Computed values

DFT (r2SCAN) gives MnFeCo₂Ir₂Ga₂ (P-4m2, no. 115) a C11 of 362 GPa, a C12 of 95.4 GPa, a C13 of 177 GPa, a C33 of 274 GPa, a C44 of 132 GPa and a C66 of 48.1 GPa. r2SCAN+U predicts that Cr₇(PO₄)₆ (P-1, no. 2) has an effective mass of electrons at an angle of 19° to [111] of 3.5 m0 and an effective mass of electrons at an angle of 11° to [1−1−1] of 6.0 m0. DFT (r2SCAN) gives SrPt₂In₂ (P2₁/m, no. 11) a formation energy of -0.81 eV per atom. DFT (r2SCAN) gives Mg₃HfPd₄ (I4/mmm, no. 139) a calculated energy band gap of 0.00 eV. DFT (r2SCAN) gives NaTlPtO₄ (Imma, no. 74) a sodium electric field gradient (Vzz) of -0.61 ×10²¹ V/m², a (Vxx − Vyy)/Vzz at the Na site of 0.44, a modulus of the sodium nuclear quadrupole coupling e²Qq/h of 1.53 MHz, a highest NQR transition frequency for Na of 0.792 MHz, a thallium electric field gradient (Vzz) of 31.4 ×10²¹ V/m² and a (Vxx − Vyy)/Vzz at the Tl site of 0.68. DFT (r2SCAN) gives MoNiB (Pnma, no. 62) a C11 of 478 GPa, a C12 of 251 GPa, a C13 of 189 GPa, a C22 of 469 GPa, a C23 of 221 GPa and a C33 of 522 GPa. r2SCAN+rVV10 predicts that Ba₂AcPaAs₄ (P2/m, no. 10) has an average volume per atom of 32.2 Å3/atom. hybrid DFT (HSE06) predicts that Ba₄LaTiNb₃O₁₅ (P3m1, no. 156) has a calculated direct gap Eg^dir of 4.20 eV and a calculated energy gap including spin-orbit interaction of 4.15 eV. r2SCAN+rVV10 predicts that Sr₂SnS₃ (C2/c, no. 15) has a mass density of 4.06 g cm⁻³. DFT (r2SCAN) predicts that Ba₂LaBiO₆ (C2/m, no. 12) has a C46 of -15.3 GPa. r2SCAN+U gives Li2V(CO3)2 (P21/c) a me* of 3.70 m0. r2SCAN+rVV10 predicts that BaPoS3 (Pnma) has an energy above the convex hull of 0.0 meV/atom, an energy of cohesion of 3.86 eV per atom, a mass density of 5.17 g cm⁻³ and a formation enthalpy with spin-orbit coupling of -1.010 eV per atom. r2SCAN+U gives YbTi(PO₄)₂ (C2/m, no. 12) a mean Bader charge on ytterbium atoms of 2.10 e, a mean Bader charge on titanium atoms of 2.29 e, a mean Bader charge on phosphorus atoms of 3.89 e and a mean Bader charge on oxygen atoms of -1.52 e. DFT (r2SCAN) gives CsLiMo3O10 (Pnma) an average volume per atom of 15.4 Å3/atom. In experiments on it, the volume is 15.17 Å³/atom (296 K, diffraction). DFT (r2SCAN) predicts that PdSiF₆ (R-3, no. 148) has a mean Bader charge on palladium atoms of 1.44 e, a mean Bader charge on silicon atoms of 3.42 e and a mean Bader charge on fluorine atoms of -0.81 e. DFT (r2SCAN) gives La2Ag2SnSi (P3m1) a C11 of 142 GPa, a C12 of 59.3 GPa, a C13 of 47.9 GPa, a C33 of 71.9 GPa, a C44 of 42.9 GPa and a C14 of 2.3 GPa. DFT (r2SCAN) gives Fe2Co4Ge2C (I4/mmm) an iron electric field gradient (Vzz) of -8.28 ×10²¹ V/m², a (Vxx − Vyy)/Vzz at the Fe site of 0.00, a cobalt electric field gradient (Vzz) of -3.63 ×10²¹ V/m², a (Vxx − Vyy)/Vzz at the Co site of 0.09, a modulus of the cobalt nuclear quadrupole coupling e²Qq/h of 36.9 MHz and a highest NQR transition frequency for Co of 7.89 MHz. r2SCAN+U gives Mn₃OF₅ (C2/m, no. 12) a minimum manganese–oxygen bond distance d_min of 1.92 Å and a minimum manganese–fluorine bond distance d_min of 2.04 Å. DFT (r2SCAN) gives ScB₃O₆ (C2, no. 5) an energy offset between the first and second valence bands of 0.57 eV. DFT (r2SCAN) predicts that Ti₄CuAlN₂ (P-6m2, no. 187) has a volume-specific absorption cross-section σ_abs/V of a small sphere in H₂O (400–700 nm) of 14 μm²/μm³ and a volume-specific absorption cross-section σ_abs/V of a small sphere in H₂O (700–1350 nm) of 5.7 μm²/μm³. DFT (r2SCAN) predicts that MgPd7Se2 (I4/mmm) has a real part of the dielectric function at 633 nm of -6.4 and an imaginary dielectric function ε2(633 nm) of 23. DFT (r2SCAN) gives CsGa7 (R-3m) a N(EF) of 0.20 per eV per atom. DFT (r2SCAN) predicts that Ca₃Zn₄P₂ (P-62m, no. 189) has a reflectance trough wavelength of 520 nm and a reflectivity at the bottom of the spectral dip of 44 %. DFT (r2SCAN) predicts that La₃Rh₆Bi₅ (Pmmn, no. 59) has a formation energy of -0.61 eV per atom.